BeCN2 (I-4m2, #119) was studied in TPSS, where its volume equals 9.6 Å³ per atom.

Within LAK, PtGe (platinum monogermanide) (P3m1, #156) is found to have a volume of 19.7 Å³ per atom. Experiment gives PtGe (Pnma) a volume of 16.08 Å³/atom (diffraction).

Within HSE06 hybrid DFT, Nb2WAl (Fm-3m, #225) is found to have a volume of 16.7 Å³ per atom.

Within WC, AlB2-type yttrium diboride (P6/mmm, #191) is found to have a volume of 11.8 Å³ per atom. As measured, it has a volume of 12.12 Å³/atom (diffraction).

Within PET-OMat-S (machine-learned potential), ScNbMoGa (P4mm, #99) (biaxially strained by +1% in the (110) plane) is found to have a volume of 18.0 Å³ per atom.

Within r2SCAN meta-GGA, MoCu6Al (P4/mmm) is found to have a volume of 12.5 Å³ per atom.

Within DFT-LDA, AlBP2 (P-4m2, #115) (4 GPa) is found to have a volume of 14.9 Å³ per atom.

Within DFT-LDA, Xe (xenon) (P63/mmc, #194) (4.5 GPa) is found to have a volume of 37.7 Å³ per atom.

YScCu2Te4 (P2/m, #10) was studied in r2SCAN+D3(BJ)-ATM, where its volume equals 26.8 Å³ per atom.

Within HISS, η-Ti3N2 (R-3m, #166) is found to have a volume of 10.8 Å³ per atom.

Within DFT-LDA, Sc2GeS4 (R-3m, #166) is found to have a volume of 21.0 Å³ per atom.

Within r2SCAN+SOC, AgInTe2O8 (C2/m, #12) (biaxially strained by -1.5% in the (001) plane) is found to have a volume of 15.8 Å³ per atom.

Within r2SCAN meta-GGA, Pd3Cu2Ag (P-3m1, #164) is found to have a volume of 14.3 Å³ per atom.

Pb2HgSn3Se6 (C2/m, #12) (-2% uniaxial strain parallel to [010]) was studied in PET-MAD-S 1.6 (machine-learned potential), where its volume equals 28.4 Å³ per atom.

Ni2PtFe (P4/mmm, #123) was studied in DFT (PBEsol), where its volume equals 12.0 Å³ per atom.

Within DFT (PBEsol), K2MgH3F (Immm, #71) (1.5 GPa) is found to have a volume of 14.6 Å³ per atom.

Sc2SnGeO7 (Cm, #8) was studied in r2SCAN meta-GGA, where its volume equals 13.3 Å³ per atom.

Ti2AgAl3 (P3m1, #156) was studied in PET-OMAD-S (machine-learned potential), where its volume equals 16.4 Å³ per atom.

Sb4S5 (P21, #4) (3 GPa) was studied in rVV10, where its volume equals 25.8 Å³ per atom.

Ta2Hf2MoP5 (P-6m2) was studied in AM05, where its volume equals 15.9 Å³ per atom.

Sc2PbTiO6 (R3, #146) was studied in vdW-DF3-opt1, where its volume equals 12.3 Å³ per atom.

Within PET-MAD-S 1.6 (machine-learned potential), BaAg2S2 (P-3m1, #164) is found to have a volume of 24.2 Å³ per atom. Experimentally, it has a volume of 23.97 Å³/atom (diffraction).

Within HSE06 hybrid DFT, MnCo (Pm-3m, #221) (biaxially strained by +1.2% in the (110) plane) (remark: doubtful) is found to have a volume of 13.9 Å³ per atom.

MgCuAs (P63/mmc, #194) was studied in PET-OMAD-S (machine-learned potential), where its volume equals 16.9 Å³ per atom. When MgCuAs (P4/nmm) is measured, the volume is 16.31 Å³/atom (diffraction).